Calculations on the (02-21) surface of Li12Cd6In (space group R-3) with r2SCAN meta-GGA yield a surface energy of 0.66 J/m2.

With r2SCAN meta-GGA, we obtain for Rb2GeSe3 (space group C2/m, No. 12) a volume of 34.9 Å³/atom. As measured, Rb2GeSe3 (C2/m) has a volume of 33.99 Å³/atom (diffraction).

Calculations on LaLuO2 (10-17) (space group R-3m, No. 166) with r2SCAN meta-GGA yield a work function of 2.57 eV.

With HSE06 hybrid DFT, we obtain for LaZnPO (space group P4/nmm, No. 129) a computed least direct gap of 1.41 eV and a computed band gap with spin-orbit coupling of 1.37 eV. In experiments on it, the band gap is 1.5 eV (approximate).

With HSE06 hybrid DFT, we obtain for Au3AsS4 (space group Pmn2_1, No. 31) a net magnetic moment of 0.00 μB/atom.

With HSE06 hybrid DFT, we obtain for Nb2MoO8 (space group P1, No. 1) a computed band gap of 3.48 eV.

With HSE06 hybrid DFT, we obtain for CuCd2GaTe4 (space group I-42m) a computed band gap of 1.33 eV.

Calculations on MgHf2N3 (10-13) (space group P-3m1, No. 164) with r2SCAN meta-GGA yield a surface energy of 1.64 J/m2.